Calculated properties

The (101) surface plane of BaCuGa intermetallic [I41md] was studied in r2SCAN, where its surface formation energy equals 0.68 J m-2. Measurements on MgP2Si (I-42d) find a band gap of 2.34 eV (chalcopyrite, UV-vis-NIR transmittance). chalcopyrite MgP2Si (light: sun, lifetime: 1, gap: HSE06, bands: semilocal) was studied in HSE06, without spin-orbit coupling, where its calculated bandgap of the PV cell absorber equals 2.00 eV. Within r²SCAN+rVV10, BaCu2SnSe4 [Ama2] is found to have an E_form of -0.87 eV per atom. Pa3Ge (protactinium germanide) [P42/n] was studied in r2SCAN, where its magnetization M equals 0.00 μB per atom.